With PBEsol, we obtain for a Cu₂TlSe₂(1 0 1) slab [I4/mmm, no. 139] (3.7 Å thick) a mean nearest-neighbour distance of 2.464 Å, a film thickness measured between the outermost atomic centers of 2.475 Å and a shortest nearest-neighbor distance of 2.287 Å.
With PET-OMat-S (machine-learned potential), we obtain for the (111) surface of Pd3Li [Pm-3m] (6.7 Å film) a surface energy σ of 1.1 J/m^2.
Calculations on a titanium atom occupying a hafnium lattice site in HfZr₂N₃ [P3̄m1, no. 164] (substituted fraction x = 1/4) with r2SCAN yield a density of states within about 0.4 eV of the Fermi energy of 0.321 states/eV per atom.
Calculations on Ni₃ZnPt₂ [C2/m, no. 12] with PBE yield a formation enthalpy of -0.2 eV/atom.
With r2SCAN+rVV10, we obtain for a LaOs₂Si₂(1 0 0) slab [I4/mmm, no. 139] (8.4 Å thick) a vacuum work function of 4.3 eV.
With PBEsol, we obtain for a (110) film of PtNiZn₂ (approximately 9 Å in thickness, {101}-oriented with respect to the parent tetragonal axes) an a-axis lattice constant of 4.354 Å, a b-axis length of 5.489 Å, a mean nearest-neighbour distance of 2.512 Å and a thickness t measured between outermost atomic centres of 6.709 Å.
With PBE, we obtain for L12 NbRu3 [Pm-3m] a density of states within about 0.2 eV of the Fermi energy of 1.146 states/eV per atom and an average Fermi velocity of 4.772 10⁵ m/s.
Calculations on a (001) film of MgSiO₃ (around 7 Å in thickness) with WC yield a VBM depth below vacuum of 6.7 eV.
With PBE, we obtain for ZnTiO₃ [Pna2₁, no. 33] a directionally averaged hole effective mass (harmonic mean) of 2.323 mₑ, an isotropic shear modulus μ (Hill approximation) of 55.87 GPa, a polycrystalline Young's modulus (Hill) of 128.0 GPa, a Poisson's ratio νH in the Hill approximation of 0.145 and an aggregate compressional wave velocity VP of 5.122 km s⁻¹.
With PBEsol, we obtain for B1 AgCl a mean atomic volume of 20 A^3/atom. As measured, it has a volume of 21.33 Å³/atom (diffraction).
With SevenNet-l3i5+D3(BJ) (machine-learned potential), we obtain for the (100) surface of tetragonal LaOCl [P4/nmm] (6.2 Å film) a surface energy σ of 0.9 J/m^2.
With PBEsol, we obtain for a Ni₃Fe(1 0 0) slab [I4/mmm, no. 139] (5.2 Å thick) a mean nearest-neighbour distance of 2.426 Å, a film thickness measured between the outermost atomic centers of 3.476 Å and a shortest nearest-neighbor distance of 2.422 Å.
With TPSS, we obtain for a Pb₃S₂Se(101̄0) slab [P3̄m1, no. 164] (11.0 Å thick) a VBM depth below vacuum of 4.8 eV.
With PBEsol, we obtain for a neutral Al-on-In antisite (site 3 of 3) in In3Ga2AlP6 [P3m1] (36-atom cell) (remark: doubtful) a calculated largest eigenvalue gap in the neighborhood of the Fermi level of 0.756 eV.
Calculations on a phosphorus atom occupying a carbon lattice site (site 2 of 5) in SiC [P3m1, no. 156] (substituted fraction x = 1/20) with PBE (remark: doubtful) yield a substitution energy of 2.5 eV.
Calculations on a tellurium atom occupying an arsenic lattice site (site 6 of 6) in In₃Ga₂AlAs₆ [P3m1, no. 156] (substituted fraction x = 1/18) with r2SCAN (remark: doubtful: it includes the strain energy of another functional's geometry) yield a substitution energy of 0.9 eV.